Simulation summary

With HISS, we obtain for Sr₂CaCu (P4mm) a theoretical bandgap energy of 0.00 eV. With optPBE-vdW, we obtain for K₂H₆GeO₆ (R-3) a heat of formation of -1.43 eV/atom. With PBEsol, we obtain for LiTi2Ir3 (P4/mmm) a softest optical mode frequency at q = 0 (negative if unstable) of 98.76 1/cm. With HSE12s, we obtain for In₂AlNSb₂ (P3m1) a softest optical mode frequency at q = 0 (negative if unstable) of 32.28 1/cm. Experimentally, NbB (Cmcm) has a volume of 11.39 Å³/atom (diffraction). Calculations on CrB-type NbB (Cmcm) with HSE06 yield an atomic volume of 11.3 Å3/atom. With PET-OMat-S (machine-learned potential), we obtain for Ag₄Zn₂SnGeS₈ (P1) a Hill shear modulus of 18.49 GPa, a Hill Young's modulus E_H of 49.89 GPa, a maximum zone-centre phonon frequency ω_max of the modelled cell of 349.3 1/cm, an E_mix (ref. Ag₂ZnSnS₄ and Ag₂ZnGeS₄, both Pc) of 2.222 meV/atom, a Poisson's ratio (Hill) of 0.349 and a longitudinal sound velocity v_l (polycrystalline) of 4.171 km/s. Calculations on KClF6 (R-3) (+2.25% uniaxial strain along [11-20], other dimensions held) with r2SCAN+D3(BJ) (remark: without LO-TO splitting) yield a highest-frequency Γ mode without LO–TO splitting of 573 1/cm. With HSE06, we obtain for La₂CuC (Immm) a theoretical bandgap energy of 0.00 eV. With PET-MAD-S 1.6 (machine-learned potential), we obtain for HfTi₂Pt₄Bi₄ (I-42m) a heat of formation of -0.58 eV/atom. With HLE17, we obtain for K5H4I (Immm) (remark: doubtful) a directionally averaged hole effective mass (harmonic mean) of 6.445 m_0. Calculations on Zn₈AgAu (P2/m) (in the Ni₈AgAu lattice) with LDA yield a N(E) within ~0.2 eV of E_F of 0.256 states/eV per atom. With PBEsol, we obtain for Cd₂Zn₅S₇ (R3m) an orientationally averaged refractive index in the long-wavelength limit of 2.487. As measured, InAs (wurtzite, P63mc) has a band gap of 0.48 eV (nanostructure, 10 K, polarized photocurrent spectroscopy). With SCAN0, we obtain for wurtzite InAs (P6₃mc) (+1.6% [0001] uniaxial strain, lateral dimensions fixed) a theoretical E_g^dir of 1.165 eV. With rigid-ion Morse (force field), we obtain for Zr₂SiGeO₈ (I-4m2) (under biaxial strain of +2% in the (110) plane) an atomic volume of 11.6 Å3/atom. With SCAN, we obtain for α-Sn (Fd-3m) (-3% uniaxial strain along [110]) a N(E) within ~0.2 eV of E_F of 0.082 states/eV per atom. With MACE-MPA-0 (machine-learned potential), we obtain for Cd₄SiGeO₈ (F-43m) a bulk elastic modulus of 139 GPa. With N12, we obtain for TaVIn (Imma) a N(E) within ~0.2 eV of E_F of 0.865 states/eV per atom. Calculations on CdHg₂Mn₂O₅ (R3m) with HSE06 yield a theoretical bandgap energy of 0.00 eV. Calculations on L12 TaRh3 (Pm-3m) (+1.2% uniaxial strain along [001]) with TM yield a N(E) within ~0.2 eV of E_F of 0.511 states/eV per atom, a mean magnitude of the group velocity on the Fermi surface of 5.290 10⁵ m/s, an E(ε) − E(0) of 2.116 meV/atom and a σ (uniaxial, tension positive) of 3.966 GPa. Calculations on Al₄BP₅ (R3m) with LDA yield a theoretical bandgap energy of 1.11 eV. With optB86b-vdW, we obtain for NaIn3As2Te2 (P-4m2) (remark: doubtful: it includes the strain energy of another functional's geometry) a heat of formation of -0.34 eV/atom. Calculations on GaNbO₄ (F-43m) with r2SCAN (remark: doubtful) yield a conduction-band effective mass of 0.83 m_0. With r2SCAN, we obtain for LuSc₃In₂N₆ (P3m1) an atomic volume of 12.2 Å3/atom. Calculations on ScInN₂ (R-3m) with LDA yield an atomic volume of 11.6 Å3/atom. Calculations on MgPdZn2 (P4/mmm) with r2SCAN yield an atomic volume of 14.9 Å3/atom. Measurements on Sr3Sc2Cu2O5S2 (I4/mmm) find a volume of 15.42 Å³/atom (diffraction). With HSE06, we obtain for Sr3Sc2Cu2O5S2 (I4/mmm) an atomic volume of 15.4 Å3/atom. With HSEsol, we obtain for MnRh₂Ga (Fm-3m) (+0.75% [001] uniaxial strain) an atomic volume of 13.5 Å3/atom. With AK13, we obtain for GeSi₂ (P-3m1) (under biaxial strain of +1% in the (0001) plane) a theoretical bandgap energy of 1.45 eV. With SevenNet-0 (machine-learned potential), we obtain for BaMgAlSn₂ (I-4m2) a bulk elastic modulus of 30 GPa. With r2SCAN, we obtain for YScAsTe (R3m) a phonon-limited basal-plane resistivity at 300 K of 34.26 μΩ cm, a phonon resistivity ρ_ph parallel to c at T = 300 K of 190.4 μΩ cm, a dimensionless electron–phonon coupling λ_el-ph of 0.325 and an electron mean free path λ (300 K) of 4.914 nm. With r2SCAN, we obtain for PtCu₂Sn₂ (P-6m2) a theoretical bandgap energy of 0.00 eV. With PET-OMat-S (machine-learned potential), we obtain for LiCdSBr (P3m1) a heat of formation of -1.12 eV/atom.